Simulation summary

formula & symmetry & system & theory & remark & result & measured \\
\hline
zinc-blende gallium antimonide & - & - & PBE & without LO-TO splitting & top optical phonon 209 cm⁻¹ & highest zone-centre phonon 225.6 cm⁻¹ (zinc blende, Raman scattering) \\
GeSb$_{4}$SnTe$_{8}$ & P2/m, #10 & +1.5% uniaxial strain along [100] & rev-vdW-DF2 & - & longest distance from Sb to its first shell of neighbours 3.259 Å; mean transverse strain -0.489 % & - \\
BiSb$_{3}$Se$_{3}$Te$_{3}$ & - & two-dimensional (2D) nanosheet, +1% uniaxial strain in its plane, at right angles to a shortest lattice vector & r2SCAN & doubtful & ionization potential 5.66 eV & - \\
B2 RuV & Pm$\bar{3}$m, #221 & - & WC & - & density of states within about 0.2 eV of the Fermi level 1.481 states/eV per atom; mean Fermi velocity 3.262 10⁵ m/s & - \\
WSSe & - & sheet, -2% biaxial strain in its plane & r2SCAN & - & mean electron mass 0.60 electron masses & - \\
manganese metal & Fmmm, #69 & at 5 GPa & PBE & - & net moment 0.00 μB per atom & - \\
HfLi$_{8}$O$_{6}$ & R$\bar{3}$, #148 & -1.5% biaxial strain in the (0001) plane & AM05 & - & computed band gap 5.56 eV & - \\
C$_{2}$Ge$_{5}$Si$_{5}$Sn$_{2}$ & R3m, #160 & +2% uniaxial strain along [0001] & PBE & - & volume 20.7 Å³ per atom & - \\
silicon dioxide & Pna2$_{1}$, #33 & - & HSE06 & - & computed smallest direct gap 7.446 eV & SiO2 (P42/mnm): optical gap 8.75 eV (single crystal, 290 K, optical absorption threshold) \\
Al$_{9}$CoEuPd & P$\bar{6}$m2, #187 & - & SevenNet-l3i5 (machine-learned potential) & without LO-TO splitting & top optical phonon 449 cm⁻¹ & - \\
NiSc & Pm-3m & -1.5% biaxial strain in the (001) plane & r2SCAN & doubtful: the k-mesh, or the interpolation on it, may be too coarse & density of states within about 0.2 eV of the Fermi level 0.614 states/eV per atom & - \\
HfZrSn2O8 & Cmm2 & - & PBE0 & - & computed band gap 4.85 eV & - \\
Ga$_{2}$NiSe$_{4}$ & I$\bar{4}$2m, #121 & - & PBE & - & energy of formation -0.42 eV per atom & - \\
Al$_{8}$AsP$_{7}$ & R3m, #160 & +1.5% biaxial strain in the (0001) plane & PBE & - & mean electron mass 0.34 electron masses & - \\
Co$_{4}$Mn$_{3}$P$_{4}$W & Pm, #6 & - & PBE & - & net moment 0.84 μB per atom & - \\
As$_{2}$Ga$_{3}$In$_{3}$N$_{4}$ & P3m1, #156 & - & LDA+SOC & - & density of states within about 0.4 eV of the Fermi level 0.163 states/eV per atom & - \\